Simulation summary

r2SCANh run on BaTaNbO6 (P3) finished: ΔHf = -3.20 eV per atom
r2SCAN+D4, with independent particles run on Si2Te (Cmcm) finished: film k at 365 nm = 1.22, refractive index n of the film at 365 nm = 4.24
r2SCAN run on Zr4CN3 (P3m1) finished: V/N = 12.3 Å³ per atom
r2SCAN+rVV10 run on SiS2F12 (R-3) finished: V/N = 12.9 Å³ per atom
r2SCAN run on ScMgZn2 (Fm-3m), (111) surface finished: surface energy per unit area = 1.44 J/m2
Boltzmann equation in r2SCAN run on Al2 Li1 N4 P1 (Pmn2_1), temperature: 300 finished: lattice thermal conductivity (κxx + κyy + κzz)/3 at 300 K in r2SCAN = 78.4 W/m·K, κ_lat along the lowest-conductivity axis (T = 300 K, BTE, r²SCAN) = 73.96 W/m·K, ratio of κL in the most conductive direction to that in the least conductive at 300 K (Boltzmann transport, r²SCAN) = 1.10, ⟨Γ/ω⟩ (phonon BTE, r2SCAN, 300 K) = 0.29 %, r2SCAN BTE coherent share of κ_lat at 300 K = 0.33 %
r2SCAN run on Ca1 O24 Sr7 Ta6 V2 (R32) finished: volumetric mass density = 7.24 g/cm³, ΔE vs. competing phases = 41 meV/atom, energy of cohesion = 6.68 eV per atom, N(EF) = 0.13 per eV per atom
phonons at Γ and the response to a field (r2SCAN+rVV10) run on Sb2 Te3 (Pnma), temperature: 600, bands: hse06, carriers: electrons, doping: 19 finished: low-frequency dielectric constant used as input to AMSET = 64.2, effective polar-optical-phonon (POP) energy = 14 meV
Meep, on r2SCAN with the gap of HSE06 run on Pb1 Sc2 Se1 Te3 (Pnma) finished: extinction ratio of the wire-grid polariser at a wavelength of 365 nm = 42.7 dB, pass-axis transmittance of the wire grid at 365 nm = 62 %
PBEsol run on Cr2AlB2 MAB phase finished: elastic shear modulus = 190 GPa, tensile modulus = 452 GPa
r2SCAN run on Al1 Ga1 O4 Zn1 (Imma) finished: elastic shear modulus = 98 GPa, tensile modulus = 253 GPa
r2SCAN run on Sc1 Se1 Te1 (P-1) finished: bulk modulus = 49 GPa
HSE06 run on ZnGaO(BO3) (Pnma), carriers: electrons finished: me* (HSE06, lightest direction) = 0.34 m0, maximum eigenvalue of the electron effective mass tensor at the HSE06 level = 0.40 m0, electron density-of-states effective mass (HSE06) = 0.37 m0, assured electron density-of-states effective mass (HSE06) = 0.37 m0, n-type Fermi surface complexity factor Nv*K* from HSE06 = 1, assured electron complexity factor (HSE06) = 1
r2SCAN run on Nb6 Zr1(3-1-21) (R-3) finished: surface energy per unit area = 2.04 J/m2
HSE06 run on Al1 As1 Mg1 Se1 (R3m) finished: computed minimum vertical gap between the valence and conduction bands = 2.67 eV, computed band gap with SOC = 2.57 eV, volumetric mass density = 3.47 g/cm³, ΔE vs. competing phases = 57 meV/atom
r2SCAN run on L12 ScAl3 finished: elastic shear modulus = 80 GPa, tensile modulus = 188 GPa [observed: shear modulus 68 GPa, Young's modulus 166 GPa (L1_2, 298 K)]